Simulation summary

Q: What does PET-OMAD-S (machine-learned potential) give for the point defect $\mathrm{Ba_{In}}^{0}$ in BaIn$_2$SiGe [I4mm, no. 107] (25-atom cell, chemical potentials of the pure elements) (remark: doubtful: it relaxed to a cell whose proportions differ from the given one's by over 8%)?
A: The E$_f$ is 0.01 eV.

Task: estimate the PBE result for a film, in (100) orientation, of TaPO$_5$ (ca. 10 Å thick, in the ordered crystal's own setting).
Answer: CBM depth below vacuum 4.98 eV

Task: estimate the HSE06@PBE result for CdMgZn$_2$Se$_2$Te$_2$ [Cmm2, no. 35].
Answer: theoretical widest gap in the density of states around E$_F$ 1.689 eV and theoretical HOMO-LUMO gap 1.689 eV

Task: estimate the WC result for Fe3Co [Cmmm].
Answer: theoretical band gap E$_g$ 0.00 eV

Q: What does LDA give for InGa$_5$Al$_2$P$_6$Sb$_2$ [Fmm2, no. 42] (remark: doubtful: it includes the strain energy of another functional's geometry)?
A: The energy of mixing ΔE$_{mix}$ (reference states: Ga$_3$AlP$_3$Sb and In$_3$AlP$_3$Sb, both in space group Pmm2) is -0.091 meV atom⁻¹.

Q: What does optB88-vdW give for the (10$\bar{1}$0) surface of 2H-AlP (6.7 Å thin film)?
A: The CBM depth below vacuum is 4.11 eV.

Task: estimate the MACE-MPA-0 (machine-learned potential) result for the (100) surface of intermetallic Pd$_3$Cu [I4/mmm, no. 139] (5.7 Å thin film).
Answer: surface energy per unit area 1.52 J/m2

Task: estimate the LDA result for the (110) surface of B1 HfC (14.5 Å thin film).
Answer: WF 3.94 eV
In the lab, HfC (Fm-3m) shows a work function of 3.4 eV.

Task: estimate the PBE result for Hf$_2$CN [P4/mmm, no. 123] (remark: doubtful: it includes the strain energy of another functional's geometry).
Answer: energy of mixing ΔE$_{mix}$ (reference states: HfN and HfC, both in space group Fm$\bar{3}$m) -68.38 meV atom⁻¹

Q: What does rev-vdW-DF2 give for the point defect $\mathrm{As_{Te}}$ (site 2 of 3) in WMoSeTe$_3$ [P3m1, no. 156] (1/12 substitution)?
A: The theoretical widest gap in the density of states around E$_F$ is 0.335 eV and the theoretical HOMO-LUMO gap is 0.000 eV.

Task: estimate the PBEsol result for SnGeSSe [R3m, no. 160] (remark: without LO-TO splitting).
Answer: ω$_{max}$(Γ) 204 1/cm

Task: estimate the PBE0@PBE result for the point defect $\mathrm{Se_{Cl}}$ in matlockite (PbFCl) [P4/nmm, no. 129] (1/8 substitution).
Answer: theoretical widest gap in the density of states around E$_F$ 2.258 eV, theoretical HOMO-LUMO gap 1.914 eV, M$_{tot}$ per cell 1 Bohr magnetons and maximum atom-resolved spin moment 0.337 Bohr magnetons
Experiment gives undoped PbFCl (P4/nmm) a band gap of 5.2 eV (single crystal, reflection spectroscopy).

Task: estimate the PBE result for the (0001) surface of alpha-quartz SiO$_2$ (9.2 Å thin film).
Answer: ionization energy 8.37 eV
As measured, SiO2 (amorphous) has an ionisation energy of 9.4 eV.

Task: estimate the LDA result for the point defect $\mathrm{Ta_{Ti}}^{0}$ in intermetallic Ti$_2$TaRu$_3$ [P4/mmm, no. 123] (24-atom cell, chemical potentials of the pure elements).
Answer: E$_f$ 1.03 eV

Q: What does r2SCAN+rVV10 give for the point defect $\mathrm{I_{Se}}$ (site 4 of 7) in ordered SnS$_{0.25}$Se$_{1.75}$ [Pm, no. 6] (1/14 substitution) (remark: doubtful: it includes the strain energy of another functional's geometry)?
A: The energy of substitution is 0.04 eV.

Task: estimate the PET-OMat-S (machine-learned potential) result for Ga3AlN2P2 [Cmm2].
Answer: compression modulus 107 GPa